{"compound": "Sr4Zn", "space_group": "Pm-3m", "method": "PBEsol", "volume [Å³ per atom]": 47.0}
{"compound": "L12 HfPt3", "space_group": "Pm-3m", "method": "rSCAN", "calculated band gap [eV]": 0.00}
{"compound": "NiCuGa2", "space_group": "I-4m2", "method": "PBEsol", "elastic constant C13 [GPa]": 103.2, "elastic constant C33 [GPa]": 217.0, "elastic constant C44 [GPa]": 46.32, "Poisson's ratio (Hill average)": 0.359, "longitudinal speed of sound in a polycrystal [km/s]": 4.848, "transverse speed of sound in a polycrystal [km/s]": 2.273}
{"compound": "SiTeS", "space_group": "Ima2", "method": "optPBE-vdW", "formation energy [eV per atom]": -0.35}
{"compound": "Ti2Ni", "space_group": "I4/mcm", "experiment": "Ti2Ni (Fd-3m): volume = 15.11 Å³/atom (diffraction)", "method": "r2SCAN+SOC", "volume [Å³ per atom]": 14.7}
{"compound": "PtSiP2", "space_group": "P-4m2", "method": "r²SCAN", "density [g/cm³]": 6.484, "mean distance to the nearest neighbour [Å]": 2.279, "lattice constant a [Å]": 3.559, "lattice constant c [Å]": 5.764, "mean distance from the Pt site to its 4 nearest neighbours [Å]": 2.312}
{"compound": "InSnSb", "space_group": "P63mc", "method": "mBEEF", "formation energy [eV per atom]": 0.00}
{"compound": "GeSi2", "space_group": "P-3m1", "system": "-1.5% (0001) biaxial strain", "method": "evGW0@r2SCAN", "calculated smallest direct gap [eV]": 2.225}
{"compound": "AlSBr", "space_group": "P3m1", "method": "r2SCAN+rVV10", "formation energy [eV per atom]": -1.36}
{"compound": "CuAu2AsS4", "space_group": "I-42m", "system": "lattice parameters set to CuAu2AsSe4 values", "method": "r²SCAN", "mean distance to the nearest neighbour [Å]": 2.435, "mean distance from the S site to its 4 nearest neighbours [Å]": 2.510}
{"compound": "KMgPCl6", "space_group": "P312", "system": "biaxially strained by +3.6% in the (10-10) plane, cell otherwise fixed", "method": "PBEsol", "static dielectric constant": 24.5}
{"compound": "ordered In0.25Al0.75N", "space_group": "P3m1", "method": "HSE06", "calculated smallest direct gap [eV]": 2.671}
{"compound": "Mg2GaSi", "space_group": "Amm2", "method": "PET-OMat-S (machine-learned potential)", "formation energy [eV per atom]": -0.09}
{"compound": "ordered Si0.5Ge0.5", "space_group": "P3m1", "experiment": "Si0.5Ge0.5 (alloy, amorphous): optical gap = 1.45 eV (film, hydrogenated a-Si,Ge:H, about 50 at.% Ge, glow discharge, Tauc plot)", "method": "HLE16", "calculated band gap [eV]": 1.12}
{"compound": "ordered Cs0.5RbK0.5S", "space_group": "P-4m2", "system": "+1.2% uniaxial strain parallel to [100]", "method": "PBEsol", "remark": "without LO-TO splitting", "highest zone-center phonon [cm⁻¹]": 178}
{"compound": "CoPtSi4", "space_group": "P4/mmm", "method": "r2SCAN-L", "remark": "doubtful", "density of states within about 0.4 eV of the Fermi level [states/eV per atom]": 0.256}
{"compound": "In2AlGaN3As", "space_group": "Pm", "method": "r2SCAN-L", "remark": "doubtful: it includes the strain energy of another functional's geometry", "formation energy [eV per atom]": -0.29}
{"compound": "ZrRuCu2", "space_group": "P4/mmm", "method": "AM05", "volume [Å³ per atom]": 14.1}
{"compound": "LaAgAl6", "space_group": "P4/mmm", "method": "PBEsol", "bulk modulus [GPa]": 79}
{"compound": "NbMoGe4", "space_group": "C2/m", "method": "PBEsol", "remark": "without LO-TO splitting", "highest zone-center phonon [cm⁻¹]": 253}
{"compound": "Pt5PdGe2Si", "space_group": "Amm2", "method": "r²SCAN", "formation energy [eV per atom]": -0.52}
{"compound": "AgSnF6", "space_group": "P-1", "experiment": "volume = 14.73 Å³/atom (diffraction)", "method": "PET-OMAD-S (machine-learned potential)", "volume [Å³ per atom]": 15.3}
{"compound": "ordered BaRhSi1.5Ge1.5", "space_group": "C2", "method": "HSE06", "density of states within about 0.2 eV of the Fermi level [states/eV per atom]": 0.347}
{"compound": "TaPd5", "space_group": "Cmmm", "method": "HSE12s+SOC", "volume [Å³ per atom]": 15.1}